Relaxed structures from a DFT study of Bi on Al's site in AlF3 (R-3c)

They can include metastable forms and reference structures, such as a clean host or a free molecule. Learned potentials proposed many of the starting structures, and made any amorphous part.

A periodic cell (Al37BiF114), relaxed in r2SCAN with forces of up to 0.23 eV/Å left:
152
Lattice="0 0 -12.4844 7.326 9.8692 4.1615 12.21 -1.4099 -4.1615" pbc="T T T"
F 12.952 0.206 -15.401
Al 12.233 1.514 -14.478
F 6.345 0.314 -13.506
F 11.187 0.356 -13.529
F 8.759 1.042 -13.531
F 11.722 2.88 -13.489
F 13.627 1.201 -13.356
Al 4.881 0.01 -12.485
Al 9.754 -0.004 -12.466
Al 12.211 4.268 -12.456
F 3.417 -0.37 -11.464
F 10.19 1.422 -11.451
F 8.331 3.129 -11.459
F 5.889 3.88 -11.459
F 10.788 -1.049 -11.436
F 8.328 -0.306 -11.394
F 5.279 1.404 -11.426
F 3.433 3.163 -11.44
F 13.224 3.18 -11.435
F 10.766 3.93 -11.433
F 15.668 3.907 -11.436
F 12.64 5.668 -11.432
F 15.555 7.326 -11.388
F 17.765 8.296 -11.238
Al 4.861 2.833 -10.407
Al 9.766 2.831 -10.409
Al 14.661 2.827 -10.398
Al 12.212 7.077 -10.401
Al 16.993 7.018 -10.316
F 2.042 0.003 -9.368
F 6.861 0.012 -9.378
F 11.816 0.002 -9.37
F 3.85 1.762 -9.369
F 8.74 1.765 -9.371
F 13.657 1.755 -9.35
F 6.295 2.505 -9.375
F 11.228 2.506 -9.414
F 9.335 4.245 -9.373
F 6.315 5.827 -9.428
F 11.177 6.007 -9.382
F 11.785 8.483 -9.37
F 4.426 4.217 -9.345
F 14.203 4.22 -9.35
F 16.064 5.892 -9.328
F 8.704 6.728 -9.342
F 13.631 6.709 -9.349
F 16.567 8.38 -9.193
Al 7.29 1.431 -8.354
Al 2.446 1.424 -8.305
Al 12.2 1.419 -8.341
Al 4.895 5.637 -8.324
Al 14.618 5.62 -8.295
Al 9.771 5.65 -8.324
F 10.651 1.124 -7.463
F 3.463 0.333 -7.29
F 8.246 0.309 -7.324
F 13.227 0.353 -7.268
F 1.025 1.052 -7.275
F 5.871 1.09 -7.297
F 7.743 2.828 -7.298
F 12.605 2.803 -7.274
F 10.771 4.541 -7.301
F 15.634 4.537 -7.273
F 5.904 4.595 -7.265
F 8.35 5.314 -7.28
F 13.192 5.292 -7.271
F 15.054 7.041 -7.274
F 5.299 7.095 -7.303
F 13.203 8.794 -7.275
F 2.899 2.81 -7.233
F 10.298 6.987 -7.226
F 8.354 8.416 -7.074
Al 9.682 0.084 -6.334
Al 0 0 -6.243
Al 4.894 -0.003 -6.247
Al 7.35 4.242 -6.246
Al 12.186 4.218 -6.239
Al 9.847 8.386 -6.154
Al 14.642 8.462 -6.237
F 11.169 0.09 -5.401
F 9.217 1.485 -5.267
F 16.635 5.651 -5.254
F 6.335 -0.338 -5.21
F 4.485 1.418 -5.21
F 14.242 1.355 -5.182
F 11.181 3.146 -5.209
F 6.349 3.164 -5.213
F 3.907 3.922 -5.216
F 8.765 3.927 -5.184
F 13.63 3.857 -5.219
F 11.795 5.631 -5.187
F 6.928 5.654 -5.209
F 13.665 7.37 -5.187
F 18.511 7.41 -5.209
F 6.309 8.1 -5.207
F 11.287 8.146 -5.166
F 16.072 8.129 -5.19
F 8.881 7.336 -5.031
Al 4.922 2.84 -4.192
Al 9.761 2.812 -4.163
Al 14.641 2.816 -4.162
Al 17.091 7.036 -4.18
Al 7.338 7.038 -4.143
Al 12.245 7.029 -4.133
F 2.974 0.083 -3.301
F 3.472 2.574 -3.162
F 7.755 -0.019 -3.118
F 5.905 1.749 -3.136
F 10.822 1.733 -3.141
F 8.355 2.459 -3.103
F 13.22 2.605 -3.064
F 5.336 4.239 -3.136
F 10.202 4.216 -3.114
F 15.102 4.237 -3.139
F 8.311 5.954 -3.071
F 13.242 5.958 -3.109
F 5.883 6.703 -3.13
F 10.795 6.696 -3.113
F 15.691 6.694 -3.114
F 12.674 8.45 -3.11
F 7.724 8.456 -3.113
F 17.501 8.457 -3.107
Al 2.56 1.442 -2.172
Al 7.326 1.383 -2.084
Al 4.876 5.632 -2.087
Al 9.771 5.628 -2.075
Al 14.676 5.624 -2.078
F 1.823 0.153 -1.238
F 4.005 1.145 -1.105
F 6.893 2.789 -1.052
F 8.77 4.525 -1.055
F 14.265 7.056 -1.059
F 11.208 8.762 -1.091
F 3.866 4.552 -1.049
F 13.647 4.58 -1.025
F 6.312 5.277 -1.049
F 11.206 5.328 -1.026
F 16.106 5.291 -1.048
F 9.344 7.034 -1.029
F 16.126 8.836 -1.02
F 8.747 9.505 -1.047
Al 7.326 4.187 -0.031
Al 9.781 8.463 -0.018
Al 14.661 8.452 0
F 5.911 7.25 0.858
F 7.821 5.575 0.999
F 10.777 7.421 1.047
F 13.2 8.14 1.022
F 8.344 8.107 1.055
Al 7.295 6.931 1.989
F 6.543 8.213 2.92
Bi 7.325 9.868 4.14

A periodic cell (Al37BiF114, charge -2), relaxed in r2SCAN with forces of up to 0.11 eV/Å left:
152
Lattice="0 0 -12.4844 7.326 9.8692 4.1615 12.21 -1.4099 -4.1615" pbc="T T T"
Bi 12.533 -0.762 -16.279
Al 12.179 1.339 -14.551
F 6.37 0.334 -13.467
F 8.747 1.073 -13.495
F 11.799 2.819 -13.523
F 11.152 0.37 -13.365
F 13.636 1.118 -13.416
Al 4.865 0.007 -12.48
Al 12.216 4.208 -12.488
Al 9.724 -0.017 -12.431
F 2.3 1.318 -11.521
F 10.742 -1.088 -11.382
F 8.318 -0.315 -11.37
F 5.266 1.392 -11.397
F 10.148 1.395 -11.379
F 8.351 3.167 -11.421
F 13.228 3.16 -11.427
F 5.94 3.883 -11.392
F 10.779 3.881 -11.449
F 15.657 3.891 -11.445
F 12.613 5.632 -11.441
F 15.579 7.346 -11.391
F 17.873 8.21 -11.305
Al 4.872 2.827 -10.383
Al 9.78 2.822 -10.383
Al 14.666 2.814 -10.397
Al 17.059 7.046 -10.36
Al 12.216 7.059 -10.411
F 6.872 -0.007 -9.35
F 11.82 -0.001 -9.371
F 6.316 2.482 -9.356
F 11.251 2.5 -9.401
F 9.365 4.234 -9.36
F 6.331 5.881 -9.371
F 11.198 6.007 -9.353
F 13.639 6.687 -9.36
F 11.855 8.485 -9.409
F 2.097 -0.068 -9.269
F 3.89 1.773 -9.317
F 8.745 1.769 -9.338
F 13.664 1.756 -9.335
F 4.466 4.215 -9.307
F 14.226 4.216 -9.35
F 16.071 5.941 -9.334
F 8.762 6.718 -9.345
F 16.575 8.406 -9.223
Al 2.442 1.408 -8.324
Al 7.304 1.415 -8.325
Al 12.211 1.39 -8.312
Al 9.758 5.649 -8.318
Al 14.639 5.625 -8.305
Al 4.911 5.651 -8.316
F 10.646 1.127 -7.47
F 8.267 0.31 -7.301
F 13.237 0.317 -7.28
F 3.469 0.352 -7.252
F 1.009 1.048 -7.277
F 5.883 1.077 -7.281
F 7.731 2.821 -7.275
F 12.604 2.786 -7.26
F 10.771 4.524 -7.3
F 15.651 4.552 -7.278
F 8.315 5.283 -7.301
F 13.202 5.273 -7.276
F 5.279 7.04 -7.252
F 15.066 7.027 -7.257
F 13.272 8.79 -7.298
F 10.911 9.245 -7.263
F 2.876 2.8 -7.233
F 5.878 4.564 -7.242
F 10.226 6.917 -7.167
F 8.309 8.543 -6.965
Al 9.714 0.089 -6.277
Al 4.897 -0.014 -6.236
Al 7.324 4.243 -6.239
Al 12.179 4.199 -6.232
Al 9.811 8.368 -6.153
Al 14.643 8.446 -6.218
F 11.128 0.229 -5.336
F 14.26 1.364 -5.258
F 9.125 1.529 -5.269
F 8.778 -1.013 -5.173
F 6.328 -0.342 -5.193
F 4.512 1.421 -5.211
F 6.347 3.162 -5.182
F 11.146 3.152 -5.199
F 13.617 3.843 -5.221
F 3.912 3.913 -5.213
F 8.747 3.97 -5.19
F 6.895 5.646 -5.192
F 11.803 5.61 -5.173
F 16.65 5.664 -5.224
F 13.657 7.353 -5.182
F 18.526 7.407 -5.177
F 6.301 8.095 -5.16
F 16.076 8.12 -5.178
F 11.253 8.086 -5.132
F 8.87 7.277 -5.009
Al 4.91 2.833 -4.163
Al 9.699 2.832 -4.16
Al 14.633 2.776 -4.169
Al 7.329 7.035 -4.137
Al 12.232 7.02 -4.12
Al 17.108 7.055 -4.132
F 3.07 0.13 -3.449
F 3.463 2.555 -3.161
F 15.04 4.264 -3.168
F 7.738 0.009 -3.096
F 5.884 1.752 -3.098
F 10.639 1.837 -3.053
F 8.258 2.532 -3.103
F 13.219 2.5 -3.122
F 5.331 4.244 -3.117
F 10.146 4.266 -3.137
F 13.219 5.97 -3.08
F 5.88 6.705 -3.105
F 10.791 6.697 -3.089
F 15.666 6.713 -3.112
F 7.718 8.449 -3.104
F 12.687 8.455 -3.121
F 17.492 8.487 -3.1
F 8.276 5.958 -3.031
Al 2.58 1.349 -2.161
Al 4.876 5.644 -2.064
Al 9.757 5.635 -2.059
Al 14.675 5.628 -2.075
Al 7.321 9.862 -2.078
Al 7.316 1.418 -2.045
F 2.012 -0.052 -1.391
F 4.083 1.166 -1.13
F 3.848 4.577 -1.067
F 16.101 5.278 -1.053
F 11.226 8.711 -1.124
F 8.763 9.499 -1.082
F 6.899 2.829 -0.999
F 8.766 4.557 -1.007
F 13.66 4.576 -1.018
F 6.299 5.292 -1.013
F 11.204 5.281 -1.04
F 9.364 7.036 -1.022
F 14.272 7.056 -1.047
Al 7.334 4.248 0.039
Al 9.79 8.48 -0.012
Al 14.684 8.462 0.014
F 5.888 7.304 0.942
F 3.558 3.339 1.048
F 10.79 7.424 1.044
F 8.357 8.121 1.004
F 13.22 8.109 1.011
F 7.77 5.657 1.056
Al 7.303 7.097 2.106
F 6.667 8.352 3.031

A periodic cell (Al37BiF114, charge -1, atomic moments summing to 0.7 μB), relaxed in r2SCAN with forces of up to 0.12 eV/Å left:
152
Lattice="0 0 -12.4844 7.326 9.8692 4.1615 12.21 -1.4099 -4.1615" pbc="T T T"
F 13.01 0.423 -15.631
Al 12.248 1.526 -14.551
F 11.213 0.344 -13.584
F 6.4 0.289 -13.503
F 8.783 1.062 -13.547
F 11.749 2.861 -13.478
F 16.111 5.278 -13.535
F 13.628 1.167 -13.407
Al 4.912 0.026 -12.5
Al 9.786 -0.005 -12.51
Al 12.213 4.26 -12.464
F 10.208 1.42 -11.472
F 8.341 3.136 -11.457
F 5.881 3.875 -11.468
F 15.65 3.866 -11.461
F 17.547 8.232 -11.472
F 10.8 -1.039 -11.448
F 3.518 -0.375 -11.428
F 8.365 -0.315 -11.41
F 5.322 1.409 -11.422
F 13.217 3.172 -11.427
F 10.777 3.922 -11.427
F 12.64 5.67 -11.445
F 15.425 7.247 -11.367
Al 4.856 2.824 -10.413
Al 9.783 2.814 -10.408
Al 14.658 2.805 -10.404
Al 16.974 7.021 -10.39
Al 12.205 7.075 -10.4
F 6.317 5.657 -9.459
F 2.02 -0.015 -9.422
F 6.87 0.02 -9.389
F 11.832 -0.005 -9.356
F 3.856 1.731 -9.386
F 8.743 1.755 -9.381
F 6.29 2.509 -9.368
F 11.236 2.468 -9.4
F 9.361 4.212 -9.357
F 14.22 4.216 -9.356
F 11.203 5.975 -9.389
F 8.746 6.644 -9.375
F 11.793 8.491 -9.374
F 13.665 1.742 -9.335
F 4.378 4.181 -9.343
F 16.067 5.923 -9.316
F 13.626 6.712 -9.347
F 16.596 8.397 -9.246
Al 7.292 1.433 -8.352
Al 2.43 1.396 -8.348
Al 12.219 1.392 -8.3
Al 4.894 5.601 -8.339
Al 9.799 5.634 -8.313
Al 14.623 5.624 -8.302
F 10.685 1.103 -7.405
F 3.453 0.317 -7.311
F 8.265 0.323 -7.339
F 1.028 1.034 -7.285
F 5.872 1.076 -7.297
F 7.743 2.837 -7.307
F 12.632 2.794 -7.263
F 10.779 4.487 -7.309
F 15.634 4.55 -7.266
F 5.888 4.554 -7.261
F 8.36 5.312 -7.283
F 13.189 5.289 -7.283
F 5.245 7.009 -7.266
F 15.064 7.037 -7.265
F 8.518 8.258 -7.309
F 13.247 8.797 -7.299
F 13.245 0.335 -7.218
F 2.873 2.782 -7.248
F 10.43 6.912 -7.206
Al 9.663 0.113 -6.266
Al 7.346 4.25 -6.251
Al 4.873 -0.011 -6.247
Al 12.19 4.21 -6.238
Al 9.853 8.368 -6.229
Al 14.662 8.47 -6.242
F 9.069 1.567 -5.297
F 6.304 8.127 -5.261
F 6.295 -0.345 -5.195
F 10.979 0.272 -5.153
F 4.475 1.419 -5.221
F 14.292 1.432 -5.215
F 11.168 3.146 -5.212
F 6.355 3.165 -5.207
F 3.909 3.909 -5.227
F 13.643 3.894 -5.227
F 8.759 3.985 -5.18
F 11.794 5.623 -5.185
F 6.899 5.664 -5.225
F 16.664 5.675 -5.239
F 13.659 7.386 -5.194
F 18.508 7.427 -5.195
F 11.257 8.132 -5.155
F 16.079 8.142 -5.173
F 8.85 7.353 -5.085
Al 4.923 2.836 -4.191
Al 9.731 2.828 -4.177
Al 14.641 2.848 -4.152
Al 7.321 7.066 -4.188
Al 12.237 7.03 -4.141
Al 17.104 7.064 -4.139
F 2.939 0.061 -3.241
F 3.474 2.547 -3.179
F 7.749 -0.029 -3.122
F 5.914 1.743 -3.146
F 10.776 1.819 -3.106
F 8.328 2.491 -3.099
F 5.323 4.243 -3.134
F 10.177 4.25 -3.137
F 15.144 4.268 -3.147
F 8.301 5.989 -3.088
F 13.244 5.956 -3.122
F 5.876 6.717 -3.149
F 10.792 6.704 -3.105
F 15.684 6.72 -3.103
F 12.66 8.443 -3.103
F 7.71 8.46 -3.124
F 17.507 8.48 -3.056
F 13.218 2.753 -3.045
Al 2.594 1.443 -2.103
Al 7.335 1.381 -2.09
Al 9.753 5.64 -2.081
Al 14.678 5.63 -2.077
Al 4.881 5.653 -2.086
Al 7.326 9.868 -2.082
F 4.152 1.23 -1.137
F 8.757 4.528 -1.066
F 6.318 5.283 -1.058
F 14.227 7.048 -1.067
F 11.172 8.774 -1.076
F 16.036 8.839 -1.052
F 2.077 0.228 -0.985
F 6.89 2.781 -1.046
F 3.882 4.589 -1.033
F 13.653 4.581 -1.024
F 11.194 5.314 -1.033
F 9.33 7.032 -1.013
F 8.733 9.493 -1.033
Al 7.322 4.186 -0.029
Al 14.633 8.433 0.01
Al 9.749 8.459 0.023
F 5.911 7.29 0.918
F 3.429 3.171 1.039
F 7.797 5.584 0.983
F 13.15 8.159 1.013
F 10.758 7.399 1.058
F 8.321 8.098 1.105
Al 7.28 6.898 2.058
F 6.482 7.955 3.172
Bi 7.331 9.865 4.036

A periodic cell (Al37BiF114, charge +1, atomic moments summing to 0.9 μB), relaxed in r2SCAN:
152
Lattice="0 0 -12.4844 7.326 9.8692 4.1615 12.21 -1.4099 -4.1615" pbc="T T T"
F 12.934 0.151 -15.439
Al 12.213 1.527 -14.469
F 6.328 0.32 -13.517
F 11.192 0.347 -13.545
F 8.758 1.042 -13.532
F 11.718 2.885 -13.485
F 13.622 1.162 -13.406
Al 4.883 0.003 -12.485
Al 9.753 0.003 -12.463
Al 12.211 4.275 -12.448
F 3.393 -0.366 -11.471
F 10.195 1.424 -11.454
F 8.331 3.129 -11.463
F 5.888 3.881 -11.464
F 10.787 -1.049 -11.442
F 8.325 -0.32 -11.413
F 5.269 1.403 -11.435
F 3.429 3.158 -11.441
F 13.223 3.177 -11.437
F 10.769 3.93 -11.425
F 15.669 3.918 -11.434
F 12.644 5.668 -11.424
F 15.596 7.35 -11.396
F 17.821 8.307 -11.277
Al 4.864 2.835 -10.411
Al 9.762 2.831 -10.409
Al 14.659 2.831 -10.399
Al 12.213 7.074 -10.396
Al 16.991 6.994 -10.307
F 2.03 0.003 -9.384
F 6.864 0.012 -9.384
F 11.812 0.004 -9.366
F 3.85 1.764 -9.37
F 8.743 1.761 -9.37
F 13.658 1.753 -9.352
F 6.297 2.506 -9.383
F 11.212 2.501 -9.394
F 4.439 4.23 -9.356
F 9.326 4.25 -9.375
F 6.317 5.9 -9.412
F 11.175 6.008 -9.372
F 11.776 8.479 -9.366
F 14.201 4.219 -9.345
F 16.063 5.886 -9.323
F 8.706 6.749 -9.336
F 13.632 6.711 -9.343
F 16.603 8.396 -9.244
Al 7.286 1.434 -8.36
Al 2.451 1.421 -8.301
Al 12.205 1.424 -8.345
Al 4.887 5.639 -8.324
Al 9.771 5.642 -8.322
Al 14.612 5.618 -8.287
F 10.687 1.1 -7.404
F 3.462 0.328 -7.292
F 8.243 0.311 -7.324
F 13.222 0.349 -7.261
F 1.024 1.052 -7.281
F 5.87 1.09 -7.302
F 2.887 2.82 -7.252
F 7.743 2.829 -7.303
F 12.607 2.805 -7.274
F 10.767 4.549 -7.29
F 15.632 4.541 -7.263
F 5.906 4.605 -7.274
F 8.346 5.319 -7.281
F 13.188 5.297 -7.263
F 15.057 7.042 -7.275
F 5.314 7.114 -7.31
F 13.193 8.791 -7.272
F 10.258 7.011 -7.233
F 8.317 8.459 -7.115
Al 9.666 0.064 -6.341
Al 7.349 4.239 -6.25
Al 0 0 -6.242
Al 4.897 0 -6.247
Al 12.187 4.221 -6.234
Al 14.639 8.459 -6.237
Al 9.868 8.397 -6.145
F 11.218 0.006 -5.371
F 9.277 1.45 -5.252
F 6.344 -0.332 -5.213
F 14.223 1.346 -5.175
F 4.479 1.417 -5.209
F 11.19 3.14 -5.204
F 6.348 3.163 -5.221
F 3.905 3.919 -5.222
F 8.769 3.911 -5.194
F 13.63 3.854 -5.21
F 11.793 5.631 -5.182
F 16.65 5.64 -5.233
F 6.929 5.654 -5.21
F 13.666 7.37 -5.183
F 18.512 7.408 -5.204
F 6.314 8.11 -5.223
F 11.292 8.148 -5.161
F 16.074 8.132 -5.192
F 8.848 7.36 -5.082
Bi 12.208 -1.409 -4.162
Al 4.925 2.842 -4.198
Al 9.765 2.818 -4.162
Al 14.649 2.82 -4.161
Al 17.085 7.038 -4.183
Al 7.331 7.035 -4.14
Al 12.249 7.026 -4.125
F 2.933 0.063 -3.24
F 3.473 2.574 -3.162
F 7.761 -0.019 -3.119
F 5.904 1.749 -3.141
F 10.829 1.711 -3.149
F 8.361 2.451 -3.113
F 13.219 2.558 -3.073
F 5.335 4.24 -3.14
F 10.21 4.21 -3.11
F 15.096 4.229 -3.128
F 8.325 5.959 -3.091
F 13.239 5.954 -3.102
F 5.879 6.706 -3.132
F 10.793 6.699 -3.114
F 15.687 6.696 -3.114
F 12.671 8.447 -3.101
F 7.724 8.456 -3.118
F 17.507 8.457 -3.1
Al 2.546 1.466 -2.178
Al 7.323 1.385 -2.088
Al 4.877 5.628 -2.086
Al 9.774 5.628 -2.076
Al 14.672 5.625 -2.073
F 1.717 0.154 -1.206
F 3.942 1.11 -1.089
F 6.891 2.791 -1.06
F 3.867 4.542 -1.051
F 8.767 4.529 -1.06
F 11.211 8.78 -1.071
F 13.648 4.579 -1.02
F 6.314 5.282 -1.048
F 11.205 5.33 -1.021
F 16.107 5.301 -1.044
F 9.341 7.035 -1.031
F 14.268 7.057 -1.049
F 16.144 8.826 -1.013
F 8.749 9.508 -1.042
Al 7.325 4.184 -0.037
Al 9.783 8.457 -0.022
Al 14.654 8.457 0.001
F 5.914 7.297 0.92
F 7.819 5.574 0.999
F 10.778 7.417 1.048
F 13.209 8.139 1.032
F 8.343 8.113 1.062
Al 7.323 6.931 1.983
F 6.6 8.305 2.954

A periodic cell (Al15BiF48, charge -2), relaxed in r2SCAN with forces of up to 0.20 eV/Å left:
64
Lattice="-4.884 -8.4593 0 -9.768 0 0 -4.884 -2.8198 -8.323" pbc="T T T"
Al -17.043 -7.072 -8.283
Al -12.197 -7.074 -8.291
Al -9.675 -2.816 -8.289
F -11.176 -8.164 -7.277
F -6.839 -5.662 -7.275
F -13.5 -4.114 -7.294
F -8.801 -3.983 -7.252
F -11.137 -3.188 -7.301
F -14.219 -9.907 -7.176
F -9.049 -9.727 -7.176
F -16.061 -8.144 -7.206
F -13.593 -7.437 -7.218
F -8.729 -7.291 -7.214
F -11.655 -5.729 -7.216
F -6.522 -3.01 -7.148
Al -14.621 -8.479 -6.176
Al -9.726 -8.483 -6.223
Al -12.157 -4.252 -6.249
Al -7.285 -4.214 -6.25
F -12.583 -2.788 -5.263
F -10.767 -9.575 -5.202
F -13.202 -8.868 -5.155
F -10.216 -7.079 -5.199
F -14.988 -7.031 -5.224
F -8.304 -5.36 -5.223
F -13.156 -5.266 -5.165
F -10.73 -4.582 -5.188
F -5.83 -4.56 -5.232
F -15.666 -9.484 -5.139
F -8.337 -8.745 -5.079
F -7.798 -2.915 -5.066
Al -9.739 -5.692 -4.18
Al -14.622 -5.635 -4.174
Al -7.305 -1.47 -4.125
Al -12.19 -1.43 -4.122
F -6.427 -5.994 -3.355
F -11.16 -2.645 -3.263
F -11.701 -8.485 -3.17
F -13.45 -6.482 -3.168
F -8.78 -6.753 -3.115
F -11.12 -6.014 -3.079
F -9.264 -4.33 -3.133
F -4.521 -4.251 -3.082
F -6.258 -2.493 -3.082
F -3.853 -1.881 -3.149
F -7.176 -8.526 -2.978
F -8.633 -1.977 -3.023
F -14.682 -8.42 -2.824
Al -7.312 -6.96 -2.091
Al -9.791 -3.001 -2.087
Al -12.161 -7.108 -2.025
Al -4.847 -2.848 -2.044
F -5.868 -6.607 -1.163
F -7.922 -5.523 -1.103
F -10.717 -4.207 -1.07
F -10.537 -1.872 -1.07
F -5.189 -1.379 -1.067
F -10.619 -7.358 -1.025
F -12.629 -5.633 -0.97
F -5.892 -3.867 -1.008
F -3.399 -3.19 -1.033
F -8.207 -8.004 -0.89
F -8.349 -3.158 -0.944
Bi -14.244 -8.317 -0.672

A periodic cell (Al37BiF114, charge -1, atomic moments summing to 0.7 μB), relaxed in r2SCAN with forces of up to 0.10 eV/Å left:
152
Lattice="0 0 -12.4844 7.326 9.8692 4.1615 12.21 -1.4099 -4.1615" pbc="T T T"
F 12.977 0.379 -15.614
Al 12.241 1.513 -14.557
F 11.209 0.348 -13.578
F 6.401 0.292 -13.512
F 8.779 1.065 -13.55
F 11.752 2.857 -13.488
F 13.631 1.168 -13.413
Al 4.914 0.026 -12.506
Al 9.783 -0.005 -12.511
Al 12.212 4.255 -12.47
F 10.204 1.42 -11.473
F 8.339 3.135 -11.464
F 5.882 3.873 -11.474
F 15.648 3.871 -11.467
F 17.608 8.232 -11.454
F 10.797 -1.042 -11.448
F 3.519 -0.367 -11.429
F 8.361 -0.313 -11.415
F 5.327 1.409 -11.43
F 13.214 3.171 -11.43
F 10.775 3.92 -11.435
F 12.637 5.666 -11.449
F 15.453 7.268 -11.384
Al 4.856 2.822 -10.419
Al 9.781 2.815 -10.414
Al 14.659 2.809 -10.411
Al 16.992 7.028 -10.397
Al 12.207 7.073 -10.404
F 6.315 5.643 -9.471
F 2.02 -0.01 -9.418
F 6.867 0.023 -9.396
F 11.832 -0.002 -9.357
F 3.857 1.734 -9.387
F 8.742 1.757 -9.386
F 6.29 2.513 -9.374
F 11.233 2.469 -9.401
F 4.378 4.18 -9.351
F 9.361 4.215 -9.364
F 14.226 4.22 -9.361
F 11.199 5.98 -9.392
F 8.738 6.652 -9.378
F 13.628 6.713 -9.353
F 11.796 8.494 -9.383
F 13.667 1.748 -9.339
F 16.072 5.932 -9.328
F 16.594 8.403 -9.253
Al 2.429 1.4 -8.35
Al 7.29 1.436 -8.36
Al 12.223 1.396 -8.306
Al 4.891 5.601 -8.345
Al 9.791 5.638 -8.32
Al 14.63 5.63 -8.31
F 10.689 1.108 -7.407
F 3.453 0.323 -7.311
F 8.262 0.328 -7.344
F 1.025 1.041 -7.286
F 5.872 1.082 -7.303
F 2.873 2.786 -7.254
F 7.738 2.84 -7.312
F 12.629 2.801 -7.27
F 10.778 4.503 -7.311
F 5.882 4.552 -7.268
F 15.639 4.551 -7.275
F 8.353 5.314 -7.29
F 13.196 5.291 -7.288
F 5.247 7.004 -7.266
F 15.067 7.039 -7.267
F 8.488 8.305 -7.29
F 13.244 8.797 -7.304
F 13.258 0.347 -7.225
F 10.402 6.928 -7.221
Al 4.873 -0.007 -6.253
Al 9.657 0.128 -6.27
Al 7.341 4.254 -6.258
Al 0 0.001 -6.246
Al 12.192 4.216 -6.243
Al 9.839 8.381 -6.235
Al 14.658 8.472 -6.249
F 9.053 1.583 -5.31
F 6.307 8.126 -5.256
F 6.295 -0.344 -5.202
F 4.477 1.423 -5.227
F 14.292 1.42 -5.216
F 6.357 3.167 -5.212
F 11.165 3.151 -5.221
F 3.913 3.913 -5.236
F 13.642 3.89 -5.229
F 8.756 3.991 -5.188
F 11.794 5.627 -5.191
F 6.898 5.663 -5.226
F 16.664 5.675 -5.241
F 13.654 7.391 -5.199
F 18.506 7.429 -5.196
F 11.249 8.134 -5.166
F 16.074 8.144 -5.178
F 10.956 0.303 -5.139
F 8.849 7.351 -5.088
Al 4.925 2.84 -4.199
Al 9.729 2.835 -4.183
Al 14.642 2.841 -4.159
Al 7.324 7.066 -4.189
Al 12.23 7.037 -4.148
Al 17.1 7.068 -4.145
F 2.946 0.062 -3.252
F 5.912 1.747 -3.153
F 3.478 2.554 -3.182
F 7.752 -0.019 -3.128
F 10.767 1.827 -3.103
F 8.325 2.502 -3.107
F 13.22 2.725 -3.059
F 5.327 4.246 -3.143
F 10.178 4.255 -3.144
F 15.133 4.263 -3.15
F 8.3 5.988 -3.092
F 13.24 5.963 -3.126
F 5.879 6.718 -3.15
F 10.79 6.711 -3.108
F 15.68 6.716 -3.11
F 12.659 8.449 -3.113
F 7.714 8.462 -3.124
F 17.492 8.487 -3.06
Al 2.609 1.443 -2.112
Al 7.335 1.388 -2.098
Al 9.755 5.641 -2.087
Al 14.673 5.631 -2.082
Al 4.882 5.654 -2.091
F 4.166 1.239 -1.146
F 6.887 2.784 -1.051
F 8.757 4.527 -1.074
F 6.318 5.283 -1.064
F 16.109 5.277 -1.06
F 14.231 7.051 -1.068
F 11.174 8.776 -1.081
F 16.043 8.847 -1.054
F 2.108 0.221 -0.99
F 3.88 4.589 -1.041
F 13.651 4.582 -1.03
F 11.192 5.311 -1.037
F 9.33 7.03 -1.017
F 8.733 9.493 -1.034
Bi 0.003 0.002 -0.269
Al 7.322 4.185 -0.037
Al 14.639 8.442 0.003
Al 9.751 8.457 0.016
F 5.908 7.291 0.911
F 3.432 3.167 1.034
F 7.798 5.581 0.979
F 13.163 8.154 1.012
F 10.765 7.402 1.051
F 8.325 8.086 1.099
Al 7.273 6.89 2.05
F 6.469 7.933 3.174

A periodic cell (Al15BiF48, charge -1, atomic moments summing to 0.7 μB), relaxed in r2SCAN with forces of up to 0.25 eV/Å left:
64
Lattice="-4.884 -8.4593 0 -9.768 0 0 -4.884 -2.8198 -8.323" pbc="T T T"
Al -12.249 -7.031 -8.318
Al -9.797 -2.828 -8.313
Bi -9.56 -10.778 -7.907
F -14.305 -9.886 -7.258
F -17.504 -9.844 -7.307
F -11.244 -8.142 -7.292
F -16.025 -7.964 -7.279
F -13.635 -7.395 -7.253
F -8.796 -7.379 -7.278
F -6.983 -5.605 -7.299
F -11.2 -3.319 -7.303
F -11.704 -5.744 -7.184
F -8.892 -3.959 -7.23
F -13.64 -4.243 -7.067
F -6.699 -3.004 -7.149
Al -14.681 -8.453 -6.243
Al -9.814 -8.394 -6.179
Al -12.164 -4.313 -6.166
Al -7.42 -4.241 -6.204
F -5.882 -4.559 -5.258
F -10.821 -9.568 -5.2
F -15.716 -9.478 -5.2
F -13.257 -8.845 -5.223
F -15.051 -7.042 -5.19
F -10.253 -6.994 -5.179
F -8.34 -5.365 -5.164
F -10.717 -4.512 -5.153
F -12.653 -2.856 -5.173
F -8.426 -8.749 -5.092
F -13.115 -5.359 -5.025
F -7.853 -2.902 -5.036
Al -4.908 -5.635 -4.158
Al -2.468 -1.409 -4.161
Al -9.768 -5.595 -4.109
Al -7.372 -1.412 -4.141
F -11.712 -8.369 -3.298
F -6.456 -5.921 -3.272
F -11.208 -2.511 -3.195
F -6.952 -8.449 -3.105
F -13.689 -6.699 -3.087
F -8.843 -6.733 -3.099
F -11.216 -5.895 -3.116
F -9.323 -4.201 -3.071
F -4.536 -4.228 -3.109
F -6.349 -2.448 -3.085
F -3.891 -1.778 -3.121
F -8.784 -1.698 -3.088
Al -12.164 -7.039 -2.137
Al -7.38 -6.998 -2.111
Al -4.914 -2.815 -2.073
Al -9.82 -2.753 -2.035
F -12.988 -8.293 -1.301
F -5.892 -7.009 -1.233
F -10.713 -7.358 -1.085
F -12.66 -5.627 -1.091
F -7.862 -5.564 -1.084
F -10.821 -3.923 -1.079
F -10.397 -1.451 -1.091
F -5.299 -1.385 -1.078
F -8.318 -8.086 -0.994
F -5.932 -3.875 -1.031
F -3.496 -3.174 -1.042
F -8.367 -3.099 -0.983
Al -2.464 -4.229 -0.01
